| formula | symmetry | case | theory | result | experimental value |
|---|---|---|---|---|---|
| NbVO$_5$ | Pnma | - | r²SCAN+U | bulk modulus K 40 GPa | - |
| CsCuAl$_2$Te$_4$ | Ama2 | - | r²SCAN+rVV10 | cell volume per atom 32.9 Å³/atom | - |
| Ta$_3$V$_5$O$_{20}$ | P4 | - | r²SCAN+U | ε$_{inf}$ 5.19; minimum optical vibrational frequency 37 cm^-1; highest zone-centre phonon wavenumber with the longitudinal-optical (LO) correction 1043 cm^-1; highest principal index of refraction 2.38; maximum principal value of the vanadium Born effective charge tensor 9.09 e | - |
| CuInSiTe$_4$ | I$\bar{4}$ | temperature: 300 | r²SCAN | lattice thermal conductivity κ$_L$ in the c direction at 300 K from the phonon BTE with the r2SCAN functional 3.08 W m⁻¹ K⁻¹ | - |
| BaSrMg4N4 | P-3m1 | - | r²SCAN | heat of formation -0.81 eV atom⁻¹ | - |
| rock salt cadmium(II) oxide | - | - | r²SCAN | phonon MFP at 50% of cumulative κ$_L$ at 300 K from the Boltzmann transport equation with r2SCAN 60.2 nm; proportion of heat-carrying phonon scattering due to four-phonon interactions in an r2SCAN BTE calculation at 300 K 22.1 %; increase in κ$_L$ from natural abundance to isotopically pure at 300 K in r2SCAN 1.7 % | - |
| ZnSc$_7$N$_8$ | Fm$\bar{3}$m | - | r²SCAN | mass per unit volume 4.54 g/cm^3; energy above the lowest-energy combination of other phases 105 meV/atom; crystal binding energy relative to isolated atoms 6.05 eV atom⁻¹; Fermi-level density of states 0.27 per eV per atom | - |
| KCaHF$_2$ | Pnma | - | r²SCAN | bulk modulus K 37 GPa | - |
| SrHfV2O8 | P21/c | temperature: 300 | Boltzmann equation in PET-MAD, on a structure that the potential relaxed and DFT didn't | MLIP-BTE ⟨κ$_{lat}$⟩ at 300 K 2.24 W m⁻¹ K⁻¹; κ$_L$ along the highest-κ$_L$ direction (BTE, MLIP, 300 K) 2.67 W m⁻¹ K⁻¹; lowest principal lattice thermal conductivity (LTC) at 300 K from a phonon BTE calculation with a machine learning potential (MLP) 1.68 W m⁻¹ K⁻¹; highest-to-lowest directional ratio of lattice thermal conductivity κ$_l$ at 300 K obtained by solving the BTE with a machine learning potential (MLP) 1.59; isotropic average of κ$_l$ at 300 K in the absence of isotopic disorder (MLFF-based Boltzmann transport calculation) 2.25 W m⁻¹ K⁻¹; MLIP-predicted mean relative line width of the phonon modes at 300 K from the Peierls-Boltzmann equation 2.26 % | - |
| ordered Cd$_{0.875}$Zn$_{0.125}$Te(100) slab | F$\bar{4}$3m | - | r²SCAN+rVV10 | E$_{surf}$ 0.45 J/m2 | - |
| LiCuFeSnS$_4$ | Pc | - | r²SCAN | calculated VBM–CBM gap 0.67 eV | - |
| K$_2$NaLaTc$_2$O$_{10}$ | P$\bar{4}$m2 | - | r²SCANh | cell volume per atom 15.9 Å³/atom | - |
| HgCd$_2$SeS$_2$ | Cmc2$_1$ | - | HSE | calculated minimum direct energy gap 1.39 eV | - |
| ordered CdTe$_{0.5}$S$_{0.5}$ | R3m | - | r²SCAN | cell volume per atom 30.0 Å³/atom | - |
| CdSnS | Pmn2$_1$ | - | r²SCAN+rVV10 | calculated VBM–CBM gap 0.00 eV | - |
| Mg$_2$VCO$_2$ | I4/mmm | - | r²SCAN | heat of formation -2.10 eV atom⁻¹ | - |
| Sr$_{16}$Cu$_8$O$_{23}$ | P$\bar{1}$ | - | r²SCAN+U | thermal-conductivity-weighted median phonon mean free path Λ$_{50}$ at 300 K (Boltzmann transport, r2SCAN with Hubbard U) 42.3 nm; four-phonon scattering fraction for heat-carrying modes at 300 K from the Boltzmann transport equation with r2SCAN+U 4.5 % | - |
| Ag$_2$Be$_9$S$_{10}$ | P$\bar{4}$m2 | - | r²SCAN | calculated minimum direct energy gap 1.78 eV | - |
| Ba$_7$Bi$_8$O$_{24}$(11$\bar{2}$3) slab | R32 | - | r²SCAN+rVV10 | E$_{surf}$ 0.90 J/m2 | - |
| Ag$_2$ZnTiSe$_4$ | I$\bar{4}$2m | - | r²SCAN | shear elastic modulus 12 GPa; elastic modulus 33 GPa | - |
| ScHfOsIr | F$\bar{4}$3m | - | r²SCAN | mass per unit volume 14.95 g/cm^3; energy above the lowest-energy combination of other phases 37 meV/atom; crystal binding energy relative to isolated atoms 7.32 eV atom⁻¹; Fermi-level density of states 0.13 per eV per atom | - |
| alpha-boron | R$\bar{3}$m | - | HSE | cell volume per atom 7.2 Å³/atom | volume = 7.32 Å³/atom (diffraction) |
| Gd$_2$GeO$_5$ | P2$_1$/c | - | r²SCAN | heat of formation -3.09 eV atom⁻¹ | - |
| Ni$_3$Pt$_7$ | C2/m | - | r²SCAN | highest magnetic moment on any atom 1.06 μB; μ$_{0M}$ 0.40 T; spin polarization ratio at the Fermi energy (absolute value) 30 %; energy change from FM to the most stable non-FM ordering 27 meV per magnetic atom | - |
| Ba$_4$Bi$_3$HgO$_{12}$ | I4$_1$/a | - | r²SCAN+rVV10 | magnetization M 0.00 μB/atom | - |
| FeAlTiO$_5$ | Cmc2$_1$ | - | r²SCAN+U, Reuss's bound at 300 K | B$_{Reuss}$ at 300 K at the r2SCAN+U level 193.4 GPa | - |
| NaLiTe | Pnma | - | r²SCAN+rVV10 | bulk modulus K 27 GPa | - |
| aluminum antimonate | Cmmm | temperature: 300, grain: 20 | Boltzmann equation in r²SCAN | Tr(κ$_L$)/3 at 300 K from DFT (r2SCAN) and the Boltzmann transport equation 44.71 W m⁻¹ K⁻¹; lattice thermal conductivity along the least conductive direction at 300 K (BTE, r2SCAN) 28.54 W m⁻¹ K⁻¹; κ$_L$ anisotropy (max/min) at 300 K from the r²SCAN phonon BTE 2.03; mean ratio of phonon line width to phonon frequency at 300 K (DFT-BTE, r2SCAN) 0.76 %; relative coherence contribution to the lattice thermal conductivity at 300 K (BTE, r2SCAN) 0.60 %; r2SCAN orientationally averaged lattice thermal conductivity κ$_{lat}$ for 20 nm grains at 300 K 12.6 W m⁻¹ K⁻¹ | - |
| TiNb$_3$O$_6$ | R$\bar{3}$ | - | r²SCAN+U | bulk modulus K 164 GPa | - |
| FeCo4Ni2CuB4 | Pm, No. 6 | - | r²SCAN | heat of formation -0.14 eV atom⁻¹ | - |
| MgZr$_4$N$_6$ | C2 | - | HSE | cell volume per atom 12.7 Å³/atom | - |
| FeSeS | Pbca | - | r²SCAN+rVV10 | energy above the lowest-energy combination of other phases 22 meV/atom; crystal binding energy relative to isolated atoms 4.00 eV atom⁻¹ | - |